{"formula": "calcite-type BFeO3", "xc": "PBE+U", "unit-cell parameter a [angstrom]": 4.678, "unit-cell parameter c [angstrom]": 14.742, "lab value": "a = 4.626, c = 14.493 Å (diffraction)"}
{"formula": "monoclinic B3KO5", "sg": "P21/c, #14", "xc": "r²SCAN0", "volume per atom [A^3/atom]": 11.9}